Calculated properties

Formula	Space group	System	Method	Remark	Result	observed
rhombohedral Ca3RuS6	R-3c	-	DFT (r2SCAN)	-	density of states within about 0.4 eV of the Fermi level 0.635 states/eV per atom	-
hexagonal Zr3PtPdNiAl3	P-62m	-	TPSS	doubtful: it includes the strain energy of another functional's geometry	energy relative to the P-6 order -1.758 meV/atom	-
monoclinic MgZnHfO4	Cm	-	DFT (r2SCAN)	-	volume 13 Å³/atom	-
triclinic Ni2BrCl3	P1	P1 order with 50% unlike pairs	rVV10	doubtful: it relaxed to a cell whose proportions differ from the given one's by over 8%	volume 22 Å³/atom	-
monoclinic C18H8N4O2	C2/m	at 1 GPa	rVV10	-	computed band gap 1.3 eV	-
orthorhombic LiCoF4	Cmmm	-	CHGNet 0.3.0 (machine-learned potential)	not the ground state	volume 11 Å³/atom	LiCoF4 (P21/c): volume 10.65 Å³/atom (diffraction)
monoclinic WMo3	P2/m	+0.75% uniaxial strain along [001]	PET-OMat-S (machine-learned potential)	-	volume 16 Å³/atom	-
MoSi2-type Ti2Pd	-	-	hybrid DFT (HSE06)	-	computed band gap 0.0 eV	-
Sr2CuWO6	I4/m	-1.5% biaxial strain in the (100) plane	DFT (r2SCAN)	-	density of states within about 0.2 eV of the Fermi level 0.294 states/eV per atom; energy relative to the unstrained cell 4.758 meV/atom; mean in-plane stress, positive in tension -3.865 GPa	-
tetragonal HfCo4Zn2Ge	P4/mmm	-	DFT (LDA)	doubtful: it includes the strain energy of another functional's geometry	formation energy -0.3 eV/atom	-
Y2MnPt3Si4	P-4m2	-	DFT (r2SCAN)	-	formation energy -1.0 eV/atom	-
hexagonal Ti3Ru3Si2Ge	P-6	-	rSCAN	-	density of states within about 0.2 eV of the Fermi level 0.593 states/eV per atom	-